Calculated properties

rhombohedral Sr3MgAl8 in R3m, Sn(Al) defect (site 2 of 4), on 1 of 32 sublattice sites by GGA-PBEsol -> ΔE_sub -0.5 eV
tetragonal CrPd14Ag in P4/mmm, neutral B(i) defect, 32-atom cell, μ_i = μ_i(pure element) by SCAN+rVV10 (remark: doubtful: it includes the strain energy of another functional's geometry) -> defect formation enthalpy ΔH_f -1.0 eV
tetragonal Mn2Ni4Au2N in I4/mmm by GGA-PBEsol (remark: not the ground state) -> near-Fermi-level density of states (DOS, window half-width ≈ 0.4 eV) 0.666 states/eV per atom, DOS spin polarization near E_F -18.22 %, maximum site-projected spin moment 3.016 μB
orthorhombic LaFeSi2 in Cmcm, Ge(Si) defect (5-fold site), on 1 of 16 sublattice sites by GGA-PBEsol -> ΔE_sub 0.5 eV
AlB2As3 in I-4m2 by MACE-MPA-0 (machine-learned potential) -> mean atomic volume 17 Å³ per atom
cubic SrReF6 in Fm-3m by r²SCAN -> ΔH_f -3.1 eV per atom
inverse Heusler Fe2CoGe by HSE -> net magnetic moment μ 1.7 μ_B/atom; vs experiment: saturation moment per atom 1.25 μB (polycrystal, 5 K, SQUID magnetometry at 5 T)
Na5PuO6 in C2/m, neutral Na vacancy (site 2 of 3), 36-atom cell by HSE -> calculated widest band gap in the vicinity of the Fermi level 1.607 eV, calculated HOMO-LUMO gap 0.253 eV, total magnetization of the cell 2 μB, maximum site-projected spin moment 1.569 μB
KLiZnTe2 in I-4m2, (100) surface, 8.7 Å film by r2SCAN+D3(BJ)-ATM -> surface energy per unit area 0.4 J m⁻²
monoclinic SnGeSeTe in Pm, neutral v(Te) defect, cell size N_atoms = 32 by r2SCAN0+SOC -> calculated widest band gap in the vicinity of the Fermi level 0.670 eV, calculated HOMO-LUMO gap 0.670 eV
orthorhombic La2Pt4AlSi3 in C222, neutral v(Pt) defect (site 3 of 3), cell size N_atoms = 30 by r²SCAN -> near-Fermi-level density of states (DOS, window half-width ≈ 0.4 eV) 0.521 states/eV per atom
rhombohedral MgFe6Ge4 in R-3m, (0001) facet, 13.0 Å thick film by GGA-PBEsol -> near-Fermi-level density of states (DOS, window half-width ≈ 0.2 eV) 0.830 states/eV per atom, DOS spin polarization near E_F -49.10 %, maximum site-projected spin moment 1.934 μB
tetragonal LaPdGeN in P4/nmm, (100) facet, 3.9 Å thick film by GGA-PBEsol -> surface energy per unit area 1.0 J m⁻²
orthorhombic ScMoB2 in Amm2, (010) facet, 8.1 Å thick film by r²SCAN -> surface energy per unit area 3.2 J m⁻²
monoclinic Pd8AuIn2 in C2/m, (001) facet, 6.0 Å thick film by r²SCAN -> surface energy per unit area 1.5 J m⁻²
tetragonal SrNbIr in P4/nmm, (100) facet, 9.1 Å thick film by MS-PBEl -> work function 3.1 eV
Sc2Te3 in C2/m, (010) surface, 18.2 Å film by HSEsol -> calculated lowest direct band-gap energy E_dir 0.967 eV
orthorhombic CuGeO3, Se(Ge) defect, dopant: Se, 12.5% by HSE (remark: not the ground state) -> calculated widest band gap in the vicinity of the Fermi level 3.017 eV, calculated HOMO-LUMO gap 3.017 eV, total magnetization of the cell 8 μB, maximum site-projected spin moment 0.777 μB; vs experiment: undoped CuGeO3 (Pmma): optical gap 3.5 eV (roughly, at an unstated temperature, from the absorption edge)
monoclinic Mg4ZnCdO6 in C2 by vdW-DF-cx (remark: doubtful: it includes the strain energy of another functional's geometry) -> ΔH_f -2.4 eV per atom
monoclinic Zn5S3Te2 in Cm, neutral Te(Zn) defect (site 2 of 5), 30-atom cell, μ_i = μ_i(pure element) by PET-OMat-S (machine-learned potential) -> defect formation enthalpy ΔH_f 2.9 eV
InGa4P2Sb3 in Cm, Pb substituting for Ga (next to 1 P and 3 Sb), 1 in 12 by DFT-LDA -> near-Fermi-level density of states (DOS, window half-width ≈ 0.4 eV) 0.152 states/eV per atom
orthorhombic BaScCuS3 in Cmcm, As(S) defect (6-fold site), on 1 of 18 sublattice sites by r²SCAN -> ΔE_sub 2.8 eV
monoclinic LaY2Fe4Ni5 in C2 by MACE-MPA-0 (machine-learned potential) -> mean atomic volume 15 Å³ per atom
cubic SrCaSn in F-43m, (110) facet, 8.2 Å thick film by SCAN -> calculated lowest direct band-gap energy E_dir 0.422 eV